Computed values

HSE06 predicts that orthorhombic BrH<sub>4</sub>K<sub>5</sub> in Immm has a theoretical band gap of 4.6 eV. r2SCAN predicts that monoclinic In<sub>2</sub>S<sub>2</sub>ScTe<sub>2</sub> in Cm has a theoretical band gap of 0.0 eV. evGW@r²SCAN gives ZrAs2O6F2 in P-3m1 (at 6 GPa) a theoretical band gap of 7.4 eV. HISS+SOC gives orthorhombic CGe<sub>3</sub>PbSi<sub>3</sub> in Pmm2 (remark: doubtful) a theoretical band gap of 0.8 eV. MN15 gives orthorhombic B<sub>4</sub>P<sub>3</sub>Sb in Amm2 a theoretical band gap of 2.6 eV. HISS predicts that tetragonal CrTa<sub>2</sub>V<sub>2</sub>W in P4mm has a theoretical band gap of 0.0 eV. HISS predicts that tetragonal ordered Mg<sub>0.6</sub>Zn<sub>0.4</sub>Se in I-4m2 (+3% uniaxial strain along [110], other dimensions held) has a theoretical band gap of 3.3 eV. PBEsol gives monoclinic Ag<sub>2</sub>CsH<sub>5</sub>K<sub>2</sub> in C2/m a theoretical band gap of 0.0 eV. HSE06 gives tetragonal Mo<sub>8</sub>Ta in I4/mmm (at 4.5 GPa) a theoretical band gap of 0.0 eV. r²SCAN50+SOC predicts that RbYS2 in P63/mmc (+0.75% biaxial strain in the (10-10) plane) has a theoretical band gap of 5.8 eV. In the lab, RbYS2 (R-3m) shows an optical gap of 4.04 eV (at room temperature, from photoluminescence excitation spectra, on an Eu-doped single crystal). LDA gives δ′-NbN in P63/mmc (+0.75% uniaxial strain along [1-100]) a theoretical band gap of 0.0 eV. In experiments on unstrained NbN (Fm-3m), the band gap is 0 eV (a metal, no gap). evGW0@r²SCAN gives 6H-PbI2 in P3m1 a theoretical band gap of 3.4 eV. In experiments on PbI2 (hexagonal, P-3m1), the band gap is 2.3 eV (300 K, direct). LC-ωPBE gives CaCdF2Cl2 in P2/m a theoretical band gap of 10.8 eV. DSH predicts that orthorhombic Li<sub>2</sub>O<sub>3</sub>Sn in Cmmm (+1.2% uniaxial strain along [100]) has a theoretical band gap of 5.8 eV. WC+SOC predicts that cubic ordered Sc<sub>0.75</sub>In<sub>0.25</sub>N in Pm-3m (at 6 GPa) has a theoretical band gap of 0.3 eV. r2SCAN gives double perovskite AlO<sub>6</sub>Sr<sub>2</sub>Ta in Fm-3m (+1% biaxial strain in the (110) plane) a theoretical band gap of 4.1 eV. LAK predicts that rhombohedral As<sub>2</sub>Se<sub>3</sub> in R-3m (+1.2% biaxial strain in the (0001) plane) has a theoretical band gap of 0.7 eV. In the lab, unstrained As2Se3 (amorphous) shows an optical gap of 1.76 eV (298 K, Tauc gap). HSE06 gives orthorhombic Al<sub>3</sub>As<sub>2</sub>Ga<sub>2</sub>P<sub>3</sub> in Imm2 (at 2 GPa) a theoretical band gap of 2.1 eV. HSE06 predicts that Cs3Ag2Cl2Br3 in I4/mmm (+2% uniaxial strain along [110], other dimensions held) has a theoretical band gap of 3.5 eV. GW (G₀W₀@HSE06) predicts that cubic Ba<sub>2</sub>GaO<sub>6</sub>V in Fm-3m (on the lattice of Ba2GaTaO6) has a theoretical band gap of 2.8 eV. DSH+SOC gives cubic F<sub>6</sub>InLa in Fm-3m (+1% biaxial strain in the (001) plane) a theoretical band gap of 12.2 eV. HSE06 predicts that rhombohedral CdPb<sub>2</sub>S<sub>5</sub>Sn<sub>2</sub> in R-3m (-1.5% biaxial strain in the (0001) plane) has a theoretical band gap of 0.4 eV. TM gives monoclinic BrGaI in C2/m a theoretical band gap of 1.9 eV. HSE06 predicts that orthorhombic Cd<sub>2</sub>O<sub>4</sub>Sn in Imma (on the lattice of Mg2SnO4) has a theoretical band gap of 2.5 eV. PBE0 gives orthorhombic KRb2CsF4 in Imm2 (on the lattice of CsRb2AgF4) a theoretical band gap of 7.5 eV. evGW0@r²SCAN predicts that GeSiO4 in Cmmm has a theoretical band gap of 6.3 eV. evGW0@PBEsol gives rhombohedral Cu<sub>3</sub>S<sub>3</sub>TaTe in R3m (+2.25% shear strain between [0001] and [1-100]) (remark: doubtful: the step to a band edge, which was taken from another method's bands, may not hold here) a theoretical band gap of 2.6 eV. HSE06 predicts that monoclinic Ag<sub>5</sub>AuZn<sub>4</sub> in C2 has a theoretical band gap of 0.0 eV. r²SCAN+SOC gives tetragonal Hf<sub>2</sub>N in I4<sub>1</sub>/amd a theoretical band gap of 0.0 eV. r²SCAN-L predicts that trigonal AlB<sub>5</sub>N<sub>6</sub> in P3m1 has a theoretical band gap of 3.7 eV. evGW0@r²SCAN predicts that orthorhombic Al<sub>2</sub>GaSb<sub>3</sub> in C222<sub>1</sub> has a theoretical band gap of 1.5 eV. optB88-vdW gives hexagonal InLaO<sub>3</sub> in P6<sub>3</sub>/mmc (at 16 GPa) a theoretical band gap of 2.6 eV.